Calculated properties

With DFT (PBEsol), we obtain for a tin-for-tungsten substitution (SnW) in WAs2 (C2/m, #12) (x_Sn = 16.7%) a D(E) averaged from about 0.4 eV below to about 0.4 eV above E_F of 0.447 states/eV per atom.

With SevenNet-0 (machine-learned potential), we obtain for NiFe3Mn4Ge4 (Imm2, #44) a volume per atom of 12.5 Å^3/atom.

With PET-MAD-S 1.6+D3(BJ) (machine-learned potential), we obtain for GaS (Cm) a volume per atom of 21.3 Å^3/atom. As measured, GaS (P63/mmc) has a volume of 21.57 Å³/atom (diffraction).

Calculations on an Al2Ga2Co3(0001) slab (R-3m, #166) (d_slab = 6.4 Å) with HISS (remark: doubtful) yield a WF of 4.63 eV.

Calculations on Ba3Sr3Ir3AlGa2 (Cm) with DFT (LDA) (remark: doubtful: it includes the strain energy of another functional's geometry) yield an E_form of -0.39 eV/atom.

With DFT (PBEsol), we obtain for NbZrSb (Fmmm, #69) a bulk modulus of 139 GPa.

Calculations on a (110)-cut slab of IrTaTi2 (approximately 9 Å thick) with DFT (LDA) yield a WF of 4.45 eV.

Calculations on a SnInSb(11-20) slab (P3m1, #156) (d_slab = 6.4 Å) with hybrid DFT (HSE06) yield a calculated E_g of 0.00 eV.

Calculations on a zinc-for-aluminum substitution (ZnAl) (4-fold site) in Al2In4N5As (Cm, #8) (on 1 of 6 sublattice sites) with hybrid DFT (HSE06) yield a D(E) averaged from about 0.4 eV below to about 0.4 eV above E_F of 0.028 states/eV per atom.

With optB88-vdW, we obtain for an indium-for-germanium substitution (InGe) in Co2CaSiGe (I4mm, #107) (x_In = 20%) a D(E) averaged from about 0.4 eV below to about 0.4 eV above E_F of 0.528 states/eV per atom.

Calculations on the (11-20) surface of Pb4SnS4Te (R3m) (6.3 Å film) with HSE03 (remark: doubtful: the cells may differ in a second way, such as a distortion that only some of them made, so their differences needn't come from the stated change) yield a calculated E_g of 0.90 eV.

With DFT (PBEsol), we obtain for PdBaO3 (P63mc, #186) an E_form of -1.60 eV/atom.